Computed values

formula & space group & case & theory & remark & result & measured \\
\hline
CsCl-type RbBr & Pm-3m, cubic & +0.75% axial strain in the [110] direction & PBEsol & - & volume 34 Å³/atom & unstrained RbBr (Fm-3m): volume = 40.65 Å³/atom (diffraction) \\
monoclinic ZrO$_2$ & - & - & SevenNet-l3i5 (machine-learned potential) & - & volume 12 Å³/atom & volume = 11.74 Å³/atom (diffraction) \\
PbHgSTe & P3m1, trigonal & - & PET-OMat-S (machine-learned potential) & - & elastic constant C11 45.62 GPa; elastic constant C12 21.72 GPa; elastic constant C13 13.57 GPa; elastic constant C33 27.60 GPa; elastic constant C44 -6.67 GPa & - \\
Mg$_6$CdZnSe$_8$ & Cmmm, orthorhombic & +0.5% isotropic strain within the (100) plane & HSE06@PBE & - & calculated smallest direct gap 1.059 eV & - \\
rock-salt ZrN & Fm-3m & - & r2SCAN & - & volume 12 Å³/atom & volume = 11.99 Å³/atom (diffraction) \\
caesium silver indium chloride double perovskite & - & +1% uniaxial strain along [111] & PBEsol & without LO-TO splitting & top optical phonon 275 cm-1 & unstrained Cs2AgInCl6 (Fm-3m): highest zone-centre phonon = 298 cm⁻¹ (powder, Raman spectroscopy) \\
Ga4Al4NP7 & Cm & +2.4% shear strain between [001] and [010] & rev-vdW-DF2 & - & calculated smallest direct gap 0.260 eV & - \\
cubic LiCs$_2$SbI$_6$ & Fm$\bar{3}$m, cubic & +0.75% biaxial strain in the (001) plane & HSE06@PBE & - & calculated band gap 2.2 eV & - \\
MgZn$_2$O$_3$ & Cm, monoclinic & - & PET-OMAD-S (machine-learned potential) & - & volume 12 Å³/atom & - \\
WMo$_3$S$_6$Se$_2$ & Cm, monoclinic & - & r2SCAN+D3(BJ) & - & shortest distance from Mo to its first shell of neighbours 2.395 Å; longest distance from Mo to its first shell of neighbours 2.524 Å & - \\
Na$_3$Ag$_2$F$_5$ & Immm, orthorhombic & - & PBE & - & volume 14 Å³/atom & - \\
Cd$_2$SeTe & R3m, rhombohedral & - & HSE06@PBE & - & calculated band gap 0.8 eV & - \\
GaAlB$_2$N$_4$ & Cm, monoclinic & +2.4% isotropic strain within the (001) plane & PBE+D3 & - & hole mass (harmonic mean over directions) 0.658 m_e & - \\
rhombohedral Sb2Se3 & R-3m & - & PBE+D3(BJ) & - & volume 26 Å³/atom & Sb2Se3 (Pnma): volume = 27.09 Å³/atom (diffraction) \\
HfTi$_2$VS$_8$ & Pmmm, orthorhombic & - & PBE & - & volume 20 Å³/atom & - \\
BiFeO3 & P4mm & - & WC & not the ground state & density of states within about 0.2 eV of the Fermi level 0.301 states/eV per atom; spin polarisation near the Fermi level -29.67 %; largest spin moment on one atom 3.663 μB & BiFeO3 (R3c): ordered moment = 3.9 μB (for Fe, give or take 0.2, including the spin that spreads onto neighbouring oxygen, at 5 K, by inelastic neutron scattering, on a single crystal) \\